{"formula": "barium titanium oxide (Ba2TiO4)", "sg": "I4/mmm", "case": "H_i^{×} center, 35-atom cell", "xc": "PBE", "total magnetic moment per cell [μB]": 1, "largest local magnetic moment (spin contribution) [μB]": 0.243}
{"formula": "Ag-Pb compound AgPb", "sg": "Pm-3m", "case": "(110) slab, 7.8 Å film", "xc": "PET-OMat-S (machine-learned potential)", "E_surf [J m-2]": 0.33}
{"formula": "Al3Co", "sg": "Pm-3m", "xc": "MS2", "remark": "doubtful: it includes the strain energy of another functional's geometry", "ΔH_mix from the Fm-3m end members Al and Co [meV atom⁻¹]": -167.7}
{"formula": "ZnSiO3", "sg": "Ibam", "measured": "ZnSiO3 (C2/c): volume 11.05 Å³/atom (diffraction)", "xc": "PBEsol", "volume [Å³/atom]": 14.1}